{"formula": "monoclinic ordered Ta₀.₅Nb₀.₅N", "sg": "Cm", "xc": "DFT-LDA", "lattice constant a [Å]": 10.33, "lattice constant b [Å]": 5.753, "lattice constant c [Å]": 5.165, "density [g/cm³]": 11.32, "mean distance to the nearest neighbour [Å]": 2.070, "β of the conventional cell [°]": 120.0}
{"formula": "AuCuO4", "sg": "Amm2", "case": "at 2 GPa", "xc": "optB88-vdW", "density of states within about 0.2 eV of the Fermi level [states/eV per atom]": 0.621}
{"formula": "tetragonal TiTaC₂", "sg": "P4/mmm", "xc": "DFT (PBEsol)", "density [g/cm³]": 10.04, "mean distance to the nearest neighbour [Å]": 2.182, "lattice constant a [Å]": 3.097, "lattice constant c [Å]": 4.363, "mean distance from the Ti site to its 6 nearest neighbours [Å]": 2.187}
{"formula": "MoReS4", "case": "sheet, +1.6% biaxial strain in its plane", "xc": "WC", "density of states within about 0.2 eV of the Fermi level [states/eV per atom]": 0.588}
{"formula": "monoclinic Ba₂MnOF₆", "sg": "Cc", "xc": "PBE+U", "net magnetic moment [μB per atom]": 0.30}
{"formula": "tetragonal Sr₂SnRuO₆", "sg": "I4/m", "xc": "DFT (PBE)", "volume [Å³ per atom]": 13.4}
{"formula": "tetragonal RbCuTe", "sg": "P4/nmm", "xc": "DFT (PBEsol)", "volume [Å³ per atom]": 28.2}
{"formula": "t-hafnium oxide", "case": "under an applied pressure of 2.5 GPa", "xc": "DFT (PBE)", "remark": "without LO-TO splitting", "highest zone-center phonon frequency [cm⁻¹]": 667, "experiment": "HfO2 (P21/c) at ambient pressure: highest zone-centre phonon = 773 cm⁻¹ (Raman scattering)"}
{"formula": "trigonal ordered GaTe₀.₂₅Se₀.₂₅S₀.₅", "sg": "P3m1", "xc": "PBE+D3(BJ)", "elastic constant C44 [GPa]": 10.30}
{"formula": "ordered In₀.₇₅Ga₀.₂₅Se₀.₇₅S₀.₂₅", "case": "2D sheet, in-plane strain: -1.2%, biaxial", "xc": "DFT-LDA", "mean electron effective mass [electron masses]": 0.18}
{"formula": "monoclinic ordered Ta₁.₅Nb₀.₅O₅", "sg": "Pm", "xc": "DFT-LDA", "lattice constant a [Å]": 3.851, "lattice constant b [Å]": 3.807, "lattice constant c [Å]": 12.90, "density [g/cm³]": 6.989, "mean distance to the nearest neighbour [Å]": 1.895, "β of the conventional cell [°]": 90.10}
{"formula": "monoclinic germanium dioxide (GeO₂)", "sg": "C2", "xc": "rigid-ion Morse (force field)", "volume [Å³ per atom]": 22.4, "experiment": "GeO2 (P42/mnm): volume = 9.22 Å³/atom (diffraction)"}
{"formula": "trigonal RhCo₂Ag", "sg": "P3m1", "xc": "DFT (PBEsol)", "volume [Å³ per atom]": 13.0}
{"formula": "CdCl2-type nickel chloride", "xc": "LDA (VWN)", "net magnetic moment [μB per atom]": 0.67}
{"formula": "double perovskite Ba₂CaIrO₆", "case": "uniaxial [001] strain of +2.4%, laterally clamped", "xc": "r2SCAN meta-GGA", "remark": "not the ground state", "net magnetic moment [μB per atom]": 0.30}
{"formula": "spinel CdRh₂O₄", "xc": "DFT (PBE)", "volume [Å³ per atom]": 12.6}
{"formula": "tetragonal ordered In₀.₈Ga₀.₂P₀.₂As₀.₈", "sg": "I4mm", "case": "uniaxial [100] strain of -4.5%", "xc": "DFT (PBE)", "density of states within about 0.2 eV of the Fermi level [states/eV per atom]": 0.522, "energy relative to the unstrained cell [meV/atom]": 9.008, "uniaxial stress, positive in tension [GPa]": -2.849}
{"formula": "Pb2SbF", "sg": "P4/mmm", "case": "on the lattice of Ba2SbF", "xc": "RPBE", "bulk modulus [GPa]": 14}
{"formula": "orthorhombic NbPO5", "sg": "Pnma", "case": "-1% uniaxial strain along [100]", "xc": "DFT (PBEsol)", "remark": "doubtful", "hole mass (harmonic mean over directions) [m_e]": 1.898}
{"formula": "cubic CaMn₃Ge₄O₁₂", "sg": "Im3̄", "xc": "PBE+U", "lattice constant a [Å]": 7.455}
{"formula": "BiSbTe₃", "case": "2D sheet, in-plane strain: +2.4%, biaxial", "xc": "DFT (PBEsol)", "energy relative to the unstrained cell [meV/atom]": 8.066, "mean in-plane stress, positive in tension [N/m]": 1.621}
{"formula": "alpha′-FeCo", "xc": "DFT (PBEsol)", "net magnetic moment [μB per atom]": 2.24, "experiment": "saturation moment per atom = 2.4 μB (nearly complete atomic order)"}
{"formula": "cubic Ba₃NP", "sg": "Pm3̄m", "xc": "MACE-MPA-0 (machine-learned potential)", "longitudinal speed of sound in a polycrystal [km/s]": 3.639, "transverse speed of sound in a polycrystal [km/s]": 2.049, "elastic Debye temperature [K]": 215.5}
{"formula": "cubic scandium fluoride", "xc": "PET-MAD-S 1.6 (machine-learned potential)", "formation energy [eV per atom]": -4.28, "experiment": "formation enthalpy = -1629.2 kJ/mol (298 K)"}